DFT results

crystal  space group  case  method  result  experiment
(010)-oriented BaSr₂FeO₅ surface  #71  5.8 Å thin film  PBEsol+DMFT  largest lasting moment of a d shell in the paramagnet 3.809 μB; largest instantaneous moment of a d shell 3.931 μB  -
scheelite-type CaMoO4  I41/a  Pd substituting for Ca, 1 in 4  DD-RSH-CAM  theoretical widest gap near the Fermi level 5.568 eV; theoretical gap between filled and empty levels 5.568 eV; net spin moment of the cell 2 μB; largest spin moment on one atom 1.557 μB  undoped CaMoO4 (tetragonal scheelite, I41/a): band gap 4.5 eV (single crystal, optical absorption)
GaAl₃As₂Sb₂  #156  substitutional Cd on the Ga site, 1 out of 4  r2SCAN meta-GGA  lattice constant a 4.180 Å; lattice constant c 13.91 Å; mean distance from the doped site to its 4 nearest neighbours 2.660 Å; change in volume per atom 0.878 %  -
Ni3Zn4  P63/m  neutral Ni vacancy, 28-atom cell  DFT (PBEsol)  density of states within about 0.4 eV of the Fermi level 0.550 states/eV per atom  -
TiIn₃  #139  neutral antisite In on the Ti sublattice, 36-atom supercell  HSE06 hybrid DFT  density of states within about 0.4 eV of the Fermi level 0.363 states/eV per atom  -
(010)-oriented ordered GaP₀.₅As₀.₅ surface  #11  13.7 Å thin film  HSE06 hybrid DFT  surface energy 0.8 J/m²  -
Hf₃Si  -  (111) slab, ca. 7 Å thick  DFT-LDA  density of states within about 0.2 eV of the Fermi level 1.219 states/eV per atom  -
Mg₅Pt₆Ni  #71  -  DFT-LDA  density of states within about 0.4 eV of the Fermi level 0.512 states/eV per atom  -